{"formula": "YGaSi", "sg": "P6̄m2, No. 187", "xc": "r²SCAN", "formation energy from the elements [eV/atom]": -0.70}
{"formula": "In₂ThO₄", "sg": "P4/mmm, No. 123", "case": "temperature: 300, mass of: Th, mass: 115.0", "xc": "Boltzmann equation in r2SCAN, with Th's mass set to 115", "r2SCAN Boltzmann-transport lattice thermal conductivity κ_lat at 300 K, averaged over x, y and z, with the mass of one element artificially changed [W m⁻¹ K⁻¹]": 11.99, "lattice thermal conductivity along the most conductive direction at 300 K (BTE, r2SCAN, atomic mass of one element changed) [W m⁻¹ K⁻¹]": 13.32, "smallest principal component of the lattice thermal conductivity tensor at 300 K from the Boltzmann transport equation with r²SCAN and a modified mass for one element [W m⁻¹ K⁻¹]": 9.32, "lattice thermal conductivity anisotropy κ_max/κ_min at 300 K with one element's mass changed (BTE, r2SCAN)": 1.43, "direction-averaged κL at 300 K without isotope scattering (r2SCAN phonon BTE, modified atomic mass for one element) [W m⁻¹ K⁻¹]": 11.99, "mean relative phonon linewidth at 300 K (BTE, r2SCAN, one element's mass changed) [%]": 2.97}
{"formula": "Be₃GeSiON₄", "sg": "Imm2, No. 44", "case": "(101) facet", "xc": "r²SCAN", "remark": "may be polar", "surface energy [J/m2]": 2.47}
{"formula": "NaTlO₂", "sg": "I4̄2d, No. 122", "xc": "r2SCAN with spin-orbit coupling", "E_inv (r2SCAN, negative for inverted bands) [eV]": 0.71}
{"formula": "In₄GaN₅", "sg": "P4₂/mnm, No. 136", "case": "gap: HSE06", "xc": "r2SCAN+rVV10 with the gap of HSE06, with independent particles", "layer thickness d (OD = 3, λ = 193 nm) [nm]": 91, "refractive index n of the film at 193 nm": 2.21, "k (film, λ = 193 nm)": 1.15}
{"formula": "W₃MoAl₄B₄", "sg": "Pmm2, No. 25", "xc": "Meep, on r2SCAN", "optical transmission through the wire-grid polarizer (WGP) at 365 nm [%]": 58}
{"formula": "B₆N", "sg": "R3̄m, No. 166", "xc": "r²SCAN", "formation energy from the elements [eV/atom]": -0.37}
{"formula": "Zn2ScAlO5", "sg": "P63/mmc", "case": "(10-10) surface", "xc": "r²SCAN", "surface energy [J/m2]": 1.19}
{"formula": "NiNb₂O₆", "sg": "P2₁/c, No. 14", "xc": "r2SCAN+U", "volume per atom [A^3/atom]": 11.4, "measured": "NiNb2O6 (Pbcn): volume = 11.09 Å³/atom (diffraction)"}
{"formula": "TcI₃", "sg": "Pmmn, No. 59", "case": "gap: HSE06, wavelength: 589, thickness: 30", "xc": "r2SCAN+rVV10 with independent particles and HSE06's gap, where absorption reaches 1 per μm", "photon energy at which the absorption coefficient reaches 1 μm⁻¹ [eV]": 1.43}
{"formula": "CuPt-ordered InGaP₂", "xc": "Boltzmann equation in r2SCAN", "wave-like tunneling fraction of the lattice thermal conductivity at 300 K from the Boltzmann transport equation with r2SCAN [%]": 0.19, "lattice thermal conductivity anisotropy ratio κ_max/κ_min at 300 K (BTE, r2SCAN)": 1.08, "smallest eigenvalue of the κL tensor at 300 K (r2SCAN-BTE) [W m⁻¹ K⁻¹]": 42.45, "mean ratio of phonon line width to phonon frequency at 300 K (DFT-BTE, r2SCAN) [%]": 0.49, "κl,avg (300 K, phonon BTE, r2SCAN) [W m⁻¹ K⁻¹]": 44.64}
{"formula": "KNaCu6S4", "sg": "R-3m", "xc": "r²SCAN", "D_calc [g/cm³]": 3.53, "energy above the convex hull of competing phases [meV/atom]": 30, "atomization energy per atom [eV/atom]": 3.63}
{"formula": "WMoS8", "sg": "Amm2", "xc": "r2SCAN+rVV10", "remark": "without LO-TO splitting", "highest-frequency Γ mode without LO–TO splitting [cm^-1]": 477}
{"formula": "Sn₃GeO₄", "sg": "P4mm, No. 99", "xc": "r²SCAN", "formation energy from the elements [eV/atom]": -1.28}
{"formula": "ZnGaPS", "sg": "Pmm2, No. 25", "xc": "r²SCAN", "shear modulus [GPa]": 44, "E [GPa]": 112}
{"formula": "BeCdSi₂P₄", "sg": "I4̄, No. 82", "xc": "r²SCAN", "shear modulus [GPa]": 56, "E [GPa]": 139}
{"formula": "Li2CaSn2Te4", "sg": "R-3m", "xc": "r2SCAN+rVV10", "net magnetic moment μ [Bohr magnetons per atom]": 0.00}
{"formula": "SrTh₃Si₈", "sg": "P6/mmm, No. 191", "case": "spin-orbit: if heavy", "xc": "Eliashberg theory (on r2SCAN's linear response, with PBEsol's spin-orbit correction)", "isotropic Eliashberg Tc [K]": 2.9, "Tc (anisotropic Eliashberg, r2SCAN, any SOC correction included) [K]": 3.0, "EPC constant λ": 0.60, "r2SCAN logarithmically averaged phonon energy ħω_log, with the spin-orbit coupling correction if any [meV]": 18.9, "r2SCAN electronic specific heat coefficient γ, including any spin-orbit correction [mJ/(mol K²)]": 21.71, "clean-limit London penetration depth (r2SCAN, with any spin-orbit correction) [nm]": 54}
{"formula": "Tl₃VSe₄", "sg": "I4̄3m, No. 217", "xc": "r²SCAN", "incompressibility [GPa]": 24}
{"formula": "TiSn₂O₄", "sg": "P4₂/mbc, No. 135", "xc": "r²SCAN", "net magnetic moment μ [Bohr magnetons per atom]": 0.00}
{"formula": "SrInGaAs₂", "sg": "P6₃mc, No. 186", "xc": "r²SCAN", "D_calc [g/cm³]": 5.29, "energy above the convex hull of competing phases [meV/atom]": 23, "atomization energy per atom [eV/atom]": 3.33}
{"formula": "Li₃Mn₃Sn₂", "sg": "P4mm, No. 99", "case": "(001) facet", "xc": "r²SCAN", "surface energy [J/m2]": 0.57}
{"formula": "LiAgTe₆", "sg": "P1, No. 1", "xc": "HSE", "theoretical minimum vertical gap between the valence and conduction bands [eV]": 0.57}
{"formula": "cubic BaSnO₃", "xc": "r²SCAN", "r2SCAN Boltzmann-transport lattice thermal conductivity κl along the best-conducting direction at 300 K [W m⁻¹ K⁻¹]": 8.42}
{"formula": "Ca₃Bi₂Te₆", "sg": "R3̄m, No. 166", "xc": "r2SCAN+rVV10", "D_calc [g/cm³]": 5.88, "energy above the convex hull of competing phases [meV/atom]": 15, "atomization energy per atom [eV/atom]": 3.59}
{"formula": "TlAlO₂", "sg": "R32, No. 155", "case": "carriers: electrons", "xc": "full matrix elements in PBEsol, on HSE06's bands", "full-matrix-element electron mobility [cm²/(V s)]": 25}
{"formula": "LaBi₂", "sg": "Cmce, No. 64", "xc": "r²SCAN", "D_calc [g/cm³]": 9.17, "energy above the convex hull of competing phases [meV/atom]": 15, "atomization energy per atom [eV/atom]": 3.69, "density of states at the Fermi energy [per eV per atom]": 0.32}
{"formula": "NbMo₆N₄", "sg": "C2/m, No. 12", "case": "(010) facet", "xc": "r²SCAN", "surface energy [J/m2]": 2.15}
{"formula": "LiSn₄", "sg": "P6̄m2, No. 187", "xc": "r2SCAN, from the Fermi surface", "mean plasma energy ħω_p [eV]": 8.44}
{"formula": "Ti3GaC4", "sg": "Pm-3m", "xc": "r²SCAN", "shear modulus [GPa]": 150, "E [GPa]": 372}
{"formula": "ScTaN₂", "sg": "P6₃/mmc, No. 194", "xc": "r²SCAN", "D_calc [g/cm³]": 9.84, "atomization energy per atom [eV/atom]": 7.23, "density of states at the Fermi energy [per eV per atom]": 0.007}
{"formula": "TiO", "sg": "P6̄2m, No. 189", "xc": "GGA-PBEsol", "volume per atom [A^3/atom]": 10.1, "measured": "TiO (Fm-3m): volume = 9.11 Å³/atom (diffraction)"}